Computed values

With the learned potential PET-MAD, at its own relaxed structure and not DFT's, we obtain for CaC (Cmcm) a MLIP-relaxed volume of 22.04 Å3/atom, a MLIP formation energy (MLIP-relaxed structures) of -0.178 eV per atom and a MLIP energy above competing phases (MLIP-relaxed structures) of 54 meV/atom.
With the learned potential PET-MAD, at its own relaxed structure and not DFT's, we obtain for HfTaN3 (C2/m) a MLIP-relaxed volume of 13.40 Å3/atom, a MLIP formation energy (MLIP-relaxed structures) of -1.494 eV per atom and a MLIP energy above competing phases (MLIP-relaxed structures) of 69 meV/atom.
With the learned potential PET-MAD, at its own relaxed structure and not DFT's, we obtain for Bi2Zn2Te5 (P2/m) a MLIP-relaxed volume of 33.34 Å3/atom, a MLIP formation energy (MLIP-relaxed structures) of -0.376 eV per atom and a MLIP energy above competing phases (MLIP-relaxed structures) of 50 meV/atom.
Calculations on KCd6 (I4/mcm) with the learned potential PET-MAD, at its own relaxed structure and not DFT's yield a MLIP-relaxed volume of 25.72 Å3/atom, a MLIP formation energy (MLIP-relaxed structures) of -0.110 eV per atom and a MLIP energy above competing phases (MLIP-relaxed structures) of 7 meV/atom.
Calculations on Ca2Al (I4/mmm) with the learned potential PET-MAD, at its own relaxed structure and not DFT's yield a MLIP-relaxed volume of 32.68 Å3/atom, a MLIP formation energy (MLIP-relaxed structures) of -0.047 eV per atom and a MLIP energy above competing phases (MLIP-relaxed structures) of 162 meV/atom.
Calculations on Hf3V8Ni4 (Fm-3m) with the learned potential PET-OMATPES, at its own relaxed structure and not DFT's yield a MLIP-relaxed volume of 14.37 Å3/atom, a MLIP formation energy (MLIP-relaxed structures) of -0.068 eV per atom and a MLIP energy above competing phases (MLIP-relaxed structures) of 183 meV/atom.
Calculations on Ba3Sb4 (P41) with the learned potential PET-MAD, at its own relaxed structure and not DFT's yield a MLIP-relaxed volume of 40.74 Å3/atom, a MLIP formation energy (MLIP-relaxed structures) of -1.003 eV per atom and a MLIP energy above competing phases (MLIP-relaxed structures) of 103 meV/atom.
With the learned potential PET-MAD, at its own relaxed structure and not DFT's, we obtain for BiScO2 (P-3) a MLIP-relaxed volume of 16.80 Å3/atom, a MLIP formation energy (MLIP-relaxed structures) of -2.469 eV per atom and a MLIP energy above competing phases (MLIP-relaxed structures) of 222 meV/atom.
With the learned potential PET-MAD, at its own relaxed structure and not DFT's, we obtain for GaGeN2 (P3m1) a MLIP-relaxed volume of 13.45 Å3/atom, a MLIP formation energy (MLIP-relaxed structures) of -0.266 eV per atom and a MLIP energy above competing phases (MLIP-relaxed structures) of 125 meV/atom.
Calculations on Sr3Y2Si3 (Cmcm) with the learned potential PET-MAD, at its own relaxed structure and not DFT's yield a MLIP-relaxed volume of 28.67 Å3/atom, a MLIP formation energy (MLIP-relaxed structures) of -0.442 eV per atom and a MLIP energy above competing phases (MLIP-relaxed structures) of 199 meV/atom.
Calculations on InO (I4/mmm) with the learned potential PET-MAD, at its own relaxed structure and not DFT's yield a MLIP-relaxed volume of 14.38 Å3/atom, a MLIP formation energy (MLIP-relaxed structures) of -1.436 eV per atom and a MLIP energy above competing phases (MLIP-relaxed structures) of 109 meV/atom.
With the learned potential PET-MAD, at its own relaxed structure and not DFT's, we obtain for P3N5 (P2/c) a MLIP-relaxed volume of 11.35 Å3/atom, a MLIP formation energy (MLIP-relaxed structures) of -0.248 eV per atom and a MLIP energy above competing phases (MLIP-relaxed structures) of 158 meV/atom. In the lab, P3N5 (Imm2) shows a volume of 9.25 Å³/atom (diffraction). In the lab, P3N5 (phase not stated) shows a formation enthalpy of -71.4 kcal/mol (relative to white phosphorus).
With the learned potential PET-OMATPES, at its own relaxed structure and not DFT's, we obtain for Ni3AlAs3 (P63/mmc) a MLIP-relaxed volume of 14.52 Å3/atom, a MLIP formation energy (MLIP-relaxed structures) of -0.292 eV per atom and a MLIP energy above competing phases (MLIP-relaxed structures) of 114 meV/atom.
With the learned potential PET-MAD, at its own relaxed structure and not DFT's, we obtain for Cu2TaAl (Cm) a MLIP-relaxed volume of 13.68 Å3/atom, a MLIP formation energy (MLIP-relaxed structures) of -0.209 eV per atom and a MLIP energy above competing phases (MLIP-relaxed structures) of 49 meV/atom.
Calculations on Zr3N4 (Fd-3m) with the learned potential PET-MAD, at its own relaxed structure and not DFT's yield a MLIP-relaxed volume of 13.55 Å3/atom, a MLIP formation energy (MLIP-relaxed structures) of -1.817 eV per atom and a MLIP energy above competing phases (MLIP-relaxed structures) of 7 meV/atom. As measured, Zr3N4 (I-43d) has a volume of 10.94 Å³/atom (diffraction).
Calculations on Bi2PdO4 (Pbca) with the learned potential PET-MAD, at its own relaxed structure and not DFT's yield a MLIP-relaxed volume of 15.07 Å3/atom, a MLIP formation energy (MLIP-relaxed structures) of -1.089 eV per atom and a MLIP energy above competing phases (MLIP-relaxed structures) of -1 meV/atom. In experiments on Bi2PdO4 (I4cm), the volume is 15.69 Å³/atom (diffraction).
Calculations on Ca3Al4 (Immm) with the learned potential PET-MAD, at its own relaxed structure and not DFT's yield a MLIP-relaxed volume of 25.20 Å3/atom, a MLIP formation energy (MLIP-relaxed structures) of -0.258 eV per atom and a MLIP energy above competing phases (MLIP-relaxed structures) of 63 meV/atom.
Calculations on PtZrO4 (P21/c) with the learned potential PET-MAD, at its own relaxed structure and not DFT's yield a MLIP-relaxed volume of 11.31 Å3/atom, a MLIP formation energy (MLIP-relaxed structures) of -2.141 eV per atom and a MLIP energy above competing phases (MLIP-relaxed structures) of 40 meV/atom.
With the learned potential PET-MAD, at its own relaxed structure and not DFT's, we obtain for GeWO4 (C2/m) a MLIP-relaxed volume of 10.18 Å3/atom, a MLIP formation energy (MLIP-relaxed structures) of -1.934 eV per atom and a MLIP energy above competing phases (MLIP-relaxed structures) of 82 meV/atom.
With the learned potential PET-MAD, at its own relaxed structure and not DFT's, we obtain for InTaF6 (R-3) a MLIP-relaxed volume of 15.90 Å3/atom, a MLIP formation energy (MLIP-relaxed structures) of -3.140 eV per atom and a MLIP energy above competing phases (MLIP-relaxed structures) of -66 meV/atom.
With the learned potential PET-MAD, at its own relaxed structure and not DFT's, we obtain for TlZn2Cl5 (P1) a MLIP-relaxed volume of 27.14 Å3/atom, a MLIP formation energy (MLIP-relaxed structures) of -1.346 eV per atom and a MLIP energy above competing phases (MLIP-relaxed structures) of 13 meV/atom.
With the learned potential PET-MAD, at its own relaxed structure and not DFT's, we obtain for Sr2RhF7 (P21/c) a MLIP-relaxed volume of 13.88 Å3/atom, a MLIP formation energy (MLIP-relaxed structures) of -3.303 eV per atom and a MLIP energy above competing phases (MLIP-relaxed structures) of -7 meV/atom.
Calculations on NbGe2 (I4/mmm) with the learned potential PET-MAD, at its own relaxed structure and not DFT's yield a MLIP-relaxed volume of 16.21 Å3/atom, a MLIP formation energy (MLIP-relaxed structures) of -0.217 eV per atom and a MLIP energy above competing phases (MLIP-relaxed structures) of 114 meV/atom. When NbGe2 (hexagonal, P6222) is measured, the formation enthalpy is -87.1 kJ/mol (298 K, derived from disproportionation temperature and thermodynamic data).
Calculations on Zr4Ta7Zn4 (Pnnm) with the learned potential PET-MAD, at its own relaxed structure and not DFT's yield a MLIP-relaxed volume of 18.06 Å3/atom, a MLIP formation energy (MLIP-relaxed structures) of -0.033 eV per atom and a MLIP energy above competing phases (MLIP-relaxed structures) of 147 meV/atom.